Simulation summary

formula	symmetry	case	method	result	lab value
Na2Cu4OSe2	I4/mmm	-	r2SCAN+rVV10	net magnetization 0.00 μB per atom	-
Mn2Fe6O11	P1	transition: Curie	r2SCAN disordered spins	T_C^MFA (disordered spins) 1125 K	-
Li5GaO4	P-4m2	-	r2SCAN meta-GGA	net magnetization 0.00 μB per atom	-
iron thiochromite	C2/m	-	GGA-PBE	net magnetization 0.00 μB per atom	FeCr2S4 (Fd-3m): net moment = 0.269 μB/atom (at 4.2 K, by magnetometry, on a single crystal)
Na2CoGeO4	Pc	-	r2SCAN meta-GGA	maximum spin polarization of the current over all directions 0.0 %; largest altermagnetic band splitting 0.00 eV; average altermagnetic (AM) splitting of opposite-spin bands 0.000 eV; stabilization energy of the best altermagnetic state over the best non-altermagnetic state -0.6 meV per magnetic atom	-
SrLaTaO5	C2	-	r2SCAN+rVV10	net magnetization 0.00 μB per atom	-
Tl2PdBr4	Pmma	-	r2SCAN+rVV10	crystallographic density D_x 6.82 g/cm3; formation energy ΔE_cp relative to the most competing phases 76 meV/atom; cohesive energy (E_coh) 2.80 eV/atom	-
Zr5Sb3	P63/mcm	-	GGA-PBE	computed band gap E_g 0.00 eV	band gap = 0 eV (metallic, no gap)